Calculated properties

- MgBiSe2Br (space group C2/m): PET-OMat-S (machine-learned potential) volume 27.6 Å³ per atom
- cubic Ca$_{6}$Mg$_{2}$C (space group Fm$\bar{3}$m): DFT-r2SCAN shear modulus (Hill average) 13.01 GPa, Young's modulus (Hill average) 33.28 GPa, elastic constant C11 34.74 GPa, elastic constant C12 20.29 GPa, elastic constant C44 19.27 GPa, Poisson's ratio (Hill average) 0.279
- MgAl2Se4 (space group I-42m): rev-vdW-DF2 electron effective mass 0.18 electron masses
- RbLiS (space group F-43m): DFT-r2SCAN volume 30.0 Å³ per atom; vs observed: RbLiS (P4/nmm): volume 23.67 Å³/atom (diffraction)
- L12 Pt3Ni (space group Pm-3m), +6.75% shear strain between [110] and [001]: DFT-HSE06 lowest optical phonon at the zone centre (negative if imaginary) 105.8 cm⁻¹
- rhombohedral ordered InSe$_{0.5}$S$_{0.5}$ (space group R3m): PET-MAD-S 1.6+D3(BJ) (machine-learned potential) (remark: without LO-TO splitting) highest zone-center phonon 278 cm⁻¹
- trigonal ordered TaTe$_{0.25}$Se$_{1.75}$ (space group P3m1): optB86b-vdW density of states within about 0.4 eV of the Fermi level 0.515 states/eV per atom
- orthorhombic ordered In$_{0.5}$Ga$_{0.5}$BSb$_{2}$ (space group Amm2): DFT-r2SCAN highest zone-centre vibration of the computed cell 512.9 cm⁻¹